Calculated properties

According to PBEsol, In3AuAl3Ge2 in P-62m, no. 189 (under biaxial strain of +1.2% in the (10-10) plane) has a volume of 20.0 Å³ per atom.
At the MACE-MPA-0 (machine-learned potential) level, pyrochlore lead pyrotantalate in Fd-3m, no. 227 shows a volume of 14.3 Å³ per atom.
According to HSE06+D3, CSe in Pnma, no. 62 has a volume of 33.0 Å³ per atom.
According to rVV10, C6H14N4O4Te2 in P-1, no. 2 has a volume of 11.6 Å³ per atom.
At the r²SCAN+rVV10 level, C4Br2F6Te in C2/c, no. 15 (at p = 6 GPa) shows a volume of 14.0 Å³ per atom.
At the PET-OMat-S+D3(BJ) (machine-learned potential) level, chalcopyrite ZnSiAs2 in I-42d (-3.6% biaxial strain in the (110) plane) shows a volume of 20.4 Å³ per atom.
According to PET-OMat-S (machine-learned potential), Hf3Fe2Ni in I4/mmm, no. 139 (I4/mmm-ordered, unlike-pair fraction 67%) has a volume of 15.6 Å³ per atom.
According to OFR2, CaMgNiGa2 in P4/mmm, no. 123 (at p = 3 GPa) has a volume of 18.7 Å³ per atom.
At the SG4 level, Nb4Ga3 in P6/mmm, no. 191 (+1% strain applied along the [1-100] axis) shows a volume of 16.2 Å³ per atom.
According to r2SCAN, Nb2Ni5Al in Pmmm, no. 47 has a volume of 12.8 Å³ per atom.
At the PET-OMat-S (machine-learned potential) level, Cr3Hf4 in I4/mmm, no. 139 shows a volume of 17.5 Å³ per atom.
According to MACE-MPA-0 (machine-learned potential), Sc3S in Cmcm has a volume of 20.2 Å³ per atom.
According to LAK, Co7Sn in Fm-3m, no. 225 (+0.8% strain applied along the [110] axis) (remark: doubtful) has a volume of 12.9 Å³ per atom.
According to HSE06, Mg8SeTe7 in Fmm2, no. 42 (under biaxial strain of +0.75% in the (100) plane) has a volume of 32.9 Å³ per atom.
At the HSE06 level, IrSn2 in Fm-3m shows a volume of 21.3 Å³ per atom. Experimentally, IrSn2 (Fm-3m) has a volume of 21.22 Å³/atom (diffraction).
According to SevenNet-l3i5 (machine-learned potential), TaNb6 in I4/mmm has a volume of 18.3 Å³ per atom.